Calculated properties

| crystal | space group | system | method | result | measured |
|---|---|---|---|---|---|
| indium(I) iodide | Cmcm | - | r2SCAN, of the electrons alone, at long wavelengths | refractive index (RI) 2.864; birefringence 0.185 | - |
| TiVN3 | Cc | - | r2SCAN meta-GGA | net magnetization 0.00 Bohr magnetons per atom | - |
| LaAgO2 | R-3m | temperature: 300 | r2SCAN meta-GGA | LTC in the direction of easiest heat flow at room temperature from the phonon Boltzmann equation at the r2SCAN level 9.39 W/(m·K); lattice thermal conductivity along the least conductive direction at room temperature (BTE, r2SCAN) 7.86 W/(m·K); lattice thermal conductivity anisotropy ratio κ_max/κ_min at room temperature (BTE, r2SCAN) 1.20; lattice contribution to the thermal conductivity at room temperature (directional average, single isotope per element, r2SCAN + BTE) 8.40 W/(m·K); mean relative phonon linewidth at room temperature (BTE, r2SCAN) 2.6 %; fraction of the phonon thermal conductivity carried by interband tunneling at room temperature (r2SCAN BTE) 1 % | - |
| Pd3In | P4/mmm | - | phonons alone in r2SCAN, at 300 K | mean free path of conduction electrons at room temperature with the r2SCAN meta-GGA 17.1 nm | - |
| NaTh2N3 | Immm | - | r2SCAN+rVV10 | mean atomic volume 16.9 Å3/atom | - |
| CsNaHfF6 | F-43m | - | r2SCAN+rVV10 | frequency of the lowest Γ-point optical mode 87 cm⁻¹; highest Γ-point phonon frequency including LO–TO splitting 589 cm⁻¹ | - |
| CaTi2O4-type magnesium chromite | - | - | r2SCAN+U | largest site-resolved magnetic moment 2.38 μ_B; saturation magnetic polarisation J_s 0.00 T; lowest energy among non-FM spin configurations, referenced to FM -61 meV per magnetic atom | MgCr2O4 (I41/amd): ordered moment 1.63 μB (for Cr, neutron powder diffraction) |
| Mg6In3AlB8 | P-6m2 | - | a learned potential, on a structure that the potential relaxed and DFT didn't | equilibrium volume V_0 from ML force field relaxation only (no DFT relaxation) 13.16 Å3/atom; E_f (MLIP energy and geometry, not DFT-relaxed) -0.113 eV/atom; MLIP energy above competing phases (MLIP-relaxed structure, no DFT relaxation) 42 meV/atom | - |
| Cu2InCrS4 | Cm | element: Cr | PBEsol+U+V (U and V by linear response) | maximum local magnetic moment (PBEsol+U+V) 3.30 μ_B | - |
| Na5AgTe3 | P3m1 | - | GGA-PBEsol | mean atomic volume 29.7 Å3/atom | - |
| Ca2MgNi3N3 | P-62m | - | r2SCAN meta-GGA | net magnetization 0.00 Bohr magnetons per atom | - |
| Hf2PTe | P6_3/mmc | - | r2SCAN meta-GGA | bulk resistivity at room temperature 29.0 uOhm cm | - |
| BiCuSe2 | R-3m | - | a calculation of effective masses (r2SCAN on HSE06's structure, without spin-orbit coupling) | average hole effective mass 0.266 m0; electron density-of-states effective mass 0.626 m0; electron effective mass in the lightest direction 0.20 m0; heaviest principal electron mass 0.24 m0; energy of the next band above the CBM at the same k-point, relative to the CBM 3.05 eV; m*_DOS,h 1.433 m0 | - |
| TiMoB4 | P6/mmm | - | r2SCAN meta-GGA | density 6.03 g/cm3; energy above the lowest-energy combination of other phases 70 meV/atom; cohesive energy of the solid 6.54 eV/atom; electronic density of states at the Fermi level N(E_F) 0.37 per eV per atom | - |
| NaTe2O6 | P1 | - | r2SCAN meta-GGA | mean atomic volume 14.2 Å3/atom | - |
| Ca5Ga6As2 | R-3m | - | r2SCAN meta-GGA | formation enthalpy -0.85 eV/atom | - |
| LiCu2Al | Fm-3m | - | r2SCAN meta-GGA | mean atomic volume 12.4 Å3/atom | - |
| AgCuO2 | C2/m | - | GGA-PBEsol | formation enthalpy -0.37 eV/atom | - |
| BaGe2As2 | P42mc | - | HSE06 hybrid DFT | calculated E_g (direct) 0.89 eV | - |
| Re3N | P-6m2 | - | r2SCAN meta-GGA | ρ_ph(300 K) along the best-conducting direction (r2SCAN) 11.02 uOhm cm | - |
| potassium tribromide | R-3m | - | r2SCAN+rVV10 | mean atomic volume 31.7 Å3/atom | - |
| Y2Ga3Ge3 | Amm2 | - | r2SCAN+rVV10 | density 6.06 g/cm3; cohesive energy of the solid 4.21 eV/atom; electronic density of states at the Fermi level N(E_F) 0.433 per eV per atom | - |
| KNbTeO6 | Pnma | - | r2SCAN meta-GGA | optical dielectric constant 3.93; wavenumber of the softest optical phonon -95 cm⁻¹; highest Γ-point phonon frequency including LO–TO splitting 917 cm⁻¹; largest principal refractive index 2.08; max. principal BEC of Nb 10.17 e | - |
| MgAg8Sb | P4/m | - | r2SCAN meta-GGA | formation enthalpy -0.03 eV/atom | - |